Simulation summary

## AlAu [P21/m]
MACE-MPA-0 (machine-learned potential) results
remark: doubtful
average volume per atom: 17.5 Å³ per atom

## GeSi7 [Pm], neutral Ge vacancy (site 2 of 2), 32-atom cell, Ge-rich
DFT (PBEsol) results
defect formation enthalpy ΔH_f: 3.35 eV

## WMoS3Se [P3m1], Bi substituting for Se, 1 in 4
DFT (PBE) results
remark: doubtful: the moment doesn't fit the electron count, so bands are partly filled on this k-mesh
total spin moment per cell: 0.620 μ_B
maximum site-projected spin moment: 0.159 μ_B

## ordered Ga0.5Al1.5O3 [R-3], (11-20) slab, 9.8-Å-thick slab
DFT-LDA results
remark: doubtful: it includes the strain energy of another functional's geometry
surface energy σ: 1.89 J m-2

## AlGaIn2N4 [I-4], neutral Ga interstitial, cell size N_atoms = 32
r2SCAN meta-GGA results
computed largest E_g near the Fermi energy: 0.820 eV
computed occupied-unoccupied gap: 0.000 eV

## Ge5Si [P63mc], P dopant on a Si site, 1 out of 6
DFT (PBE) results
unit-cell edge length a: 4.034 angstrom
length of lattice vector c: 19.90 angstrom
⟨d_NN⟩ (dopant site, 4-fold coordination): 2.464 angstrom
ΔV_atom/V_atom: 0.230 %

## Cd2Pt10AsP [I4/mmm]
DFT (PBE) results
remark: doubtful
electronic DOS in a window of about ±0.4 eV centered on the Fermi energy: 0.419 states/eV per atom

## SnGeBi4Te8 [C2/m]
PET-OMAD-S (machine-learned potential) results
remark: doubtful: it includes the strain energy of another functional's geometry
formation energy: -0.21 eV/atom

## permingeatite (Cu3SbSe4), (100) slab, 8.4-Å-thick slab
r2SCAN meta-GGA results
work function: 5.14 eV

## ordered Ge0.75Si0.25 [P3m1], (11-20) slab, slab thickness 12.0 Å, H-passivated
DFT (PBE) results
E_vac − E_CBM: 3.55 eV

## Zn2Na12SeS7 [P3m1]
r2SCAN meta-GGA results
average volume per atom: 21.5 Å³ per atom

## ScSbTe3, nanosheet
revTPSS results
E_vac − E_VBM: 5.24 eV

## Mo4S5TeSe2 [Pm]
r2SCAN meta-GGA results
m_h* (harmonic average over directions): 0.846 m0

## C14 Laves phase Re2Zr
DFT (PBE) results
unit-cell edge length a: 5.292 angstrom
length of lattice vector c: 8.671 angstrom
lab value: a = 5.268, c = 8.63 Å (hexagonal C14 Laves (MgZn2-type), 300 K, powder XRD)

## BiLiCl4 [C2/m]
RPBE+D3 results
remark: doubtful
m_h* (harmonic average over directions): 1.855 m0

## Sn5CdO6 [Pmm2], nanosheet, 2-layer stack
DFT-LDA results
remark: doubtful
E_vac − E_VBM: 3.82 eV

## Hf3S5Te [Cm], nanosheet, 1-layer
DFT-LDA results
remark: doubtful: it includes the strain energy of another functional's geometry
formation energy: -1.50 eV/atom

## AlTi3C [Pm-3m], neutral C-site vacancy, 40-atom cell, chemical potentials of the pure elements
DFT (PBEsol) results
defect formation enthalpy ΔH_f: 2.45 eV

## ordered CdI1.5Cl0.5 [R-3m], nanosheet, 1-layer
r²SCAN+D3(BJ) results
E_vac − E_CBM: 3.92 eV

## ordered W0.5Mo0.5O3 [Pc], Cl dopant on an O site (site 3 of 6), 8.33% Cl doping
WC results
remark: doubtful: the moment doesn't fit the electron count, so bands are partly filled on this k-mesh
computed occupied-unoccupied gap: 0.000 eV

## YAl2 (yttrium dialuminide) [Fd-3m], neutral O interstitial, cell size N_atoms = 48
r²SCAN+D3(BJ)-ATM results
remark: doubtful: the average over energy may be far from the value at the Fermi level itself, and can even change the other way
electronic DOS in a window of about ±0.4 eV centered on the Fermi energy: 0.429 states/eV per atom

## La2FeO2S2 [C2/m], (010) surface, 3.9 Å film
PET-OMat-S (machine-learned potential) results
surface energy σ: 0.71 J m-2

## Ba2N (dibarium nitride) [R-3m], (11-20) slab, 9.8-Å-thick slab
r2SCAN meta-GGA results
remark: doubtful: it includes the strain energy of another functional's geometry
surface energy σ: 0.33 J m-2

## In2SeS [R3m], sheet, 4 layers
PBE+D3(BJ) results
cleaving energy: 0.31 J m-2

## AlGaLi2O4 [C2/m]
DFT-LDA results
computed E_g (direct): 4.641 eV

## AlMg [R-3m]
PET-MAD-S 1.6 (machine-learned potential) results
elastic modulus C44: 31.61 GPa
Voigt-Reuss-Hill Poisson ratio ν_VRH: 0.260
longitudinal acoustic velocity (polycrystalline average): 6.467 km/s
transverse wave speed c_T in a polycrystalline solid: 3.683 km/s
elastic Debye temperature θ_D: 458.3 K

## rutile hafnia
MACE-MPA-0 (machine-learned potential) results
average volume per atom: 12.7 Å³ per atom
lab value: HfO2 (P21/c): volume = 11.53 Å³/atom (diffraction)

## WC-type NbN [P-6m2]
BLYP results
electronic DOS in a window of about ±0.2 eV centered on the Fermi energy: 0.122 states/eV per atom

## InAu2Sc [Fm-3m], (110) slab, 9.5-Å-thick slab
r2SCAN meta-GGA results
⟨d_NN⟩: 2.886 angstrom
height difference between the highest and lowest nuclei in the film: 7.451 angstrom
shortest nearest-neighbor distance: 2.849 angstrom

## Ta2F [Fmmm], Se substituting for F, 1 in 12
rev-vdW-DF2 results
electronic DOS in a window of about ±0.4 eV centered on the Fermi energy: 0.680 states/eV per atom

## α-Si3N4 [P31c]
GFN1-xTB (tight binding) results
computed largest E_g near the Fermi energy: 4.783 eV
computed occupied-unoccupied gap: 4.783 eV
lab value: optical gap = 5.6 eV (powder, diffuse reflectance edge)

## Ga3P2As [P3m1], neutral Ga-site vacancy (next to 1 As and 3 P), cell size N_atoms = 24
PBE+D3(BJ) results
computed largest E_g near the Fermi energy: 1.114 eV
computed occupied-unoccupied gap: 0.000 eV